| Formula | Space group | Method | Remark | Result | expt. |
|---|---|---|---|---|---|
| TiVC₂ | P4/mmm | WC | - | density of electronic states g(E) within roughly 0.2 eV on either side of the Fermi level 0.414 states/eV per atom; avg. Fermi velocity vF 4.409 10⁵ m/s | - |
| LiMg₂Ag₃ | P3̄m1 | LAK | doubtful: it includes the strain energy of another functional's geometry | ΔHf -0.08 eV atom⁻¹ | - |
| MgCdTe2 | P-4m2 | DFT (PBEsol) | - | unit-cell parameter a 4.583 angstrom; c-axis lattice parameter 6.437 angstrom; ρ 4.815 g/cm³; mean distance to the closest neighbouring atom 2.793 angstrom | - |
| AlCu | R3̄m | PET-OMAD-S (machine-learned potential) | - | Voigt–Reuss–Hill shear modulus 55.36 GPa; modulus of elasticity (Hill average) 143.9 GPa; elastic stiffness c11 195.6 GPa; elastic stiffness c12 111.6 GPa; elastic stiffness c13 39.59 GPa; elastic stiffness c33 308.1 GPa | AlCu (C2/m): Young's modulus 155 GPa |